Computed values

Task: estimate the r²SCAN result for the (01-11) surface of Zn2Sc3In5Sn2O18 [P3] (remark: may be polar).
Answer: E_surf 1.60 J/m2

Q: What does r²SCAN+rVV10 give for tetragonal sodium lithium rhodium antimonide Na₄Li₂RhSb₄ [P4/mnc, no. 128]?
A: The bulk modulus is 41 GPa.

Q: What does HSE06 give for orthorhombic tungsten oxide WO₃ [Pbcm, no. 57]?
A: The magnetic moment per atom is 0.00 Bohr magnetons per atom.

Q: What does r²SCAN+rVV10 give for a monoclinic In₂P₂Se₃S₅(001) slab [P2, no. 3]?
A: The CBM depth below vacuum (semi-local functional) is 4.37 eV and the semilocal ionisation potential IP = E_vac − E_V is 6.49 eV.

Q: What does r²SCAN give for monoclinic cerium iridium boride CeIr₃B [Cm, no. 8]?
A: The heat of formation is -0.72 eV per atom.

Task: estimate the r²SCAN result for monoclinic Ti₇CuAl₄ intermetallic [Pm, no. 6].
Answer: density 4.35 g/cm³, energy above the convex hull of competing phases 73 meV atom⁻¹, cohesive energy per atom 4.54 eV per atom and DOS at E_F 0.60 per eV per atom

Q: What does HSE06 give for a neutral Se vacancy (VSe) in trigonal Y₂AlSiSe₄ [P3̄m1, no. 164] (Se-rich conditions)?
A: The defect formation energy is 3.90 eV.

Q: What does evGW0 from r²SCAN give for rhombohedral silver tantalum oxide Ag₂Ta₄O₁₁ [R3̄c, no. 167]?
A: The minimum direct band gap (evGW0) is 4.67 eV.
Measurements on it find a band gap of 3.9 eV (powder).